First-principles data

| crystal | space group | system | method | remark | result | experimental value |
|---|---|---|---|---|---|---|
| wurtzite GaAs | P63mc | -1% biaxial strain in the (11-20) plane | PET-OMAD-S (machine-learned potential) | - | volume 22 Å³/atom | unstrained GaAs (F-43m): volume 22.59 Å³/atom (diffraction) |
| GeSeTe | C2/m | - | rVV10 | - | formation energy -0.1 eV/atom | - |
| CoSc₂ | I4/mcm, tetragonal | - | HSE | - | density of states within about 0.2 eV of the Fermi level 0.825 states/eV per atom | - |
| Tl2FBr | R-3m | - | SG4 | - | electron effective mass 0.27 m_e | - |
| SnAg₃F₇ | Cm, monoclinic | - | r²SCAN | - | mean distance from the Sn site to its 7 nearest neighbours 2.040 Å | - |
| Sn2Pt2S6TeSe | Cm | - | HSE06+D3(BJ) | - | calculated band gap 1.0 eV | - |
| MgTe | P42/mnm | at 0.5 GPa | DFT-LDA | - | mean electronic relative permittivity 5.392; long-wavelength refractive index (mean over directions) 2.322; birefringence (extraordinary less ordinary index) -0.001 | - |
| Li2SrPbBi2 | P-3m1 | - | r2SCAN+D3(BJ) | - | calculated band gap 0.3 eV | - |
| In₂Ru₂LaC | P4/mmm, tetragonal | - | GGA-PBEsol | - | density of states within about 0.2 eV of the Fermi level 0.549 states/eV per atom; shear modulus (Hill average) 85.00 GPa; Young's modulus (Hill average) 212.8 GPa; elastic constant C11 290.6 GPa; elastic constant C12 116.1 GPa; elastic constant C13 86.03 GPa | - |
| SiSn | P-6m2 | at 2 GPa | DFT-LDA | - | volume 25 Å³/atom | - |
| Ga₃NiPt₂Y₃ | P6̄2m, hexagonal | - | r2SCAN-L | doubtful | density of states within about 0.2 eV of the Fermi level 0.720 states/eV per atom | - |
| MgGeS₂ | R3̄m, rhombohedral | - | GGA-PBEsol | - | bulk modulus 75 GPa | - |